Calculated properties

According to GGA-PBEsol, PtPdGa2 (P4/mmm) (on the lattice of PtNiGa2) has a minimum optical phonon frequency ω_min at the Γ point (imaginary modes negative) of 84.95 cm^-1.

According to GGA-PBE, ordered Zr₀.₅Ti₀.₅Se₂ (P-4m2, No. 115) (at 1 GPa) (remark: doubtful) has a DOS within ~0.2 eV of E_F of 0.115 states/eV per atom.

According to rVV10, NbWTe₄ (P-6m2, No. 187) has a C33 of 47.58 GPa, a C44 of 14.68 GPa and a ν_VRH of 0.251.

As measured, Bi (R-3m) has a volume of 35.38 Å³/atom (diffraction). According to GGA-PBEsol, Bi (Im-3m, No. 229) has a V/N of 30.2 Å³ per atom.